Calculated properties

| formula | space group | system | functional | atomic volume [Å³ per atom] | experimental value |
|---|---|---|---|---|---|
| GeFe2O4 | Fd-3m | -0.75% biaxial strain in the (111) plane | PET-OMat-S (machine-learned potential) | 11.0 | unstrained GeFe2O4 (Fd-3m): volume 10.63 Å³/atom (diffraction) |
| RuCo5Cu | P-6m2, #187 | - | DFT (PBE) | 11.5 | - |
| BaCrSb2 | I4/mmm, #139 | - | DFT (PBE) | 30.3 | - |
| Ag2NiSn | F-43m | - | DFT (PBEsol) | 16.1 | - |
| CoCu2 | P-3m1, #164 | - | DFT (PBEsol) | 11.0 | - |
| ReO3 | P6322, #182 | - | MACE-MPA-0 (machine-learned potential) | 12.0 | ReO3 (Pm-3m): volume 13.02 Å³/atom (diffraction) |
| Pb2MnHgO4 | P4/mmm, #123 | under 5 GPa | DFT (PBE) | 16.0 | - |
| Ga4P2AsSb | Pmm2, #25 | (100) plane strained biaxially by -2% | GFN1-xTB (tight binding) | 23.7 | - |